Simulation summary

At the GGA-PBEsol level, a (10-10) film of LaRuZn (about 12 Å thick (on the ordered crystal's own axes), with Y for the outermost La) shows an E_vac − EF of 3.14 eV.
At the r²SCAN level, an Al atom occupying a Sn lattice site (Al_Sn) in MgTl2SnTe4 (I-42m) (1/4 substitution) shows a unit-cell edge length a of 8.568 Å, a c of 7.194 Å, a mean dopant-site bond length (CN = 4) of 2.654 Å and a volume change per atom of -2.253 %.
According to r²SCAN+SOC, B19 VPt (Pmma) (remark: doubtful: it includes the strain energy of another functional's geometry) has a ΔHf of -0.60 eV/atom.
According to HSE, the (11-20) NiB4 surface (R-3m) (10.1 Å thin film) has a calculated band gap of 0.00 eV.
At the HSE level, CaYCuTe3 (P21/m) shows a V/N of 29.6 Å^3/atom.
At the N12 level, Cu substituting for Ru (site 3 of 4) in Ru4Co7Ni (P3m1) (6.25% Cu) shows a N(E) within ~0.4 eV of EF of 1.300 states/eV per atom, a degree of spin polarisation around EF of -21.93 %, a total spin moment per cell of 38.54 Bohr magnetons and a largest atomic spin magnetic moment of 1.638 Bohr magnetons.
At the HSE06+D3 level, Y2H2ClI3 (P3m1) shows a unit-cell edge length a of 3.918 Å and a c of 15.20 Å.
According to optB88-vdW, TaCo2 (Fd-3m) has a N(E) within ~0.4 eV of EF of 1.405 states/eV per atom, a degree of spin polarisation around EF of -7.42 % and a largest atomic spin magnetic moment of 0.241 Bohr magnetons.
According to LDA, the (001) surface of SrHN (Cmcm) (16.3 Å film) has a calculated Eg (direct) of 1.423 eV.
At the WC level, a (001) slab of Fe4Al3 (approx. thickness: 10 Å, orientation: {100} (parent cubic basis), substitution: In for outermost Al) shows a magnetization M of 1.19 μB/atom.
At the HISS level, the (100) Mn3Fe4 surface (C2/m) (8.0 Å thin film) (remark: doubtful) shows an E_vac − EF of 4.05 eV.
According to r²SCAN, the (001) MgRuO4 surface (P2/c) (7.6 Å thin film) has a mean distance to the closest neighbouring atom of 1.835 Å, a film thickness (nucleus to nucleus) of 6.734 Å and a minimum distance between any two atoms of 1.755 Å.
According to r²SCAN, a neutral O interstitial (O_i) in NbCo4Ag (F-43m) (24 atoms per supercell, pure elements as reference) has a formation energy E_f of -0.80 eV.
At the HSE level, the (11-20) Ta4GaGeC2 surface (P-6m2) (6.3 Å thin film) shows a calculated band gap of 0.00 eV.
At the GGA-PBEsol level, a (010) slab of IrGa2O6 (roughly 10 angstroms thick, using the ordered phase's crystallographic axes, outermost oxygen atoms replaced by selenium) shows an E_vac − EF of 5.47 eV.
When Tl2HgGeTe4 (I-42m) is measured, a = 8.357 Å. According to HSE, Tl2HgGeTe4 (I-42m) has a unit-cell edge length a of 8.565 Å, a c of 7.181 Å, a ρ of 7.518 g/cm³, a mean distance to the closest neighbouring atom of 2.879 Å and a minimum distance between any two atoms of 2.610 Å.